| crystal | symmetry | experimental value | method | pressure coefficient of the highest-frequency mode [cm-1/GPa] | −d ln ω_max/d ln V | lowest mode gamma of vibrations at 50 cm-1 or higher | B0 [GPa] |
|---|---|---|---|---|---|---|---|
| Fe3N | #20 | Fe3N (P6322): bulk modulus = 154 GPa (powder, synchrotron X-ray diffraction in a diamond anvil cell) | r²SCAN | 4.7 | 1.40 | -0.5 | 168 |